First-principles data

According to r2SCAN+rVV10, L12 PbPt$_{3}$ has a volume per atom of 16.9 Å³ per atom. In experiments on PbPt3 (Pm-3m), the volume is 16.71 Å³/atom (diffraction).
According to r²SCAN, Ga$_{3}$IrSc$_{3}$Ge$_{2}$ (P-62m) has a theoretical density of 7.25 g/cc, an energy above the convex hull of competing phases of -50 meV per atom, an atomisation energy per atom of 4.79 eV per atom and an electronic density of states at the Fermi level N(E$_{F}$) of 0.24 per eV per atom.
According to r²SCAN, Cu$_{2}$CsCl$_{3}$ (Cmcm) has a formation energy per atom of -1.17 eV per atom.
According to HSE, TlAl4P3S2 (P-4m2) has a theoretical minimum vertical gap between the valence and conduction bands of 2.34 eV.
According to r2SCAN, a solid solution of 20 mol% GaAs in GaP, Be-doped at a level of 10^18.95 cm⁻³, after growth at 1000 °C with anion share 0.45 has a log₁₀ of the valence-band hole concentration in cm⁻³ of 18.95, an acceptor transition level relative to the VBM of 0.0354 eV and a dopant chemical potential relative to saturation of -0.760 eV.
According to r²SCAN, the (10-11) ThCu$_{2}$N$_{2}$ surface (P-3m1) (remark: perhaps lowered by a distortion) has a specific surface energy of 0.65 J/m^2.
At the PBEsol level, Si: silicon with 3 B, 1 N and 1 H added, and 3 Si removed, in charge state −2, structure fc4e86 shows an energy relative to the starting structure of -1.92 eV.
At the r²SCAN level, Be2P2O7 (Pmn21) shows an electronic dielectric permittivity ε$_{el}$ (r2SCAN meta-GGA) of 2.32.
At the r²SCAN level, In$_{2}$LiRbO$_{4}$ (R3m) shows a formation energy per atom of -1.82 eV per atom.
According to r2SCAN+rVV10, MgGe$_{14}$MoO$_{32}$ (Cmmm) has a K$_{0}$ of 245 GPa.
According to r2SCAN+rVV10, famatinite Cu$_{3}$SbS$_{4}$ (I-42m) has a magnetic moment per atom of 0.00 Bohr magnetons per atom.
At the PBE level, Pt on Ru(0001) at 10000 Pa and 260 °C shows a minimum exchange energy with the second layer of 0.61 eV, an energy barrier for O + H of 0.67 eV, an energy barrier for the OH + H reaction of 0.28 eV and a log10 of the cleaning time in s of -5.84.
At the r²SCAN level, Au2Pb (Fd-3m) shows a volume per atom of 21.7 Å³ per atom. Experiment gives it a volume of 20.75 Å³/atom (diffraction).
According to r2SCAN+rVV10, CdInBr3 (Pnma) has a theoretical density of 5.27 g/cc, an energy above the convex hull of competing phases of -1 meV per atom and an atomisation energy per atom of 2.61 eV per atom.
According to r²SCAN, a neutral Si vacancy in pure-silica chabazite (SiO2) (R-3m) has a total magnetic moment change ΔM upon vacancy formation of 0.00 μ_B.
At the r²SCAN level, ScCo2B2C (I4/mmm) shows a formation energy per atom of -0.42 eV per atom.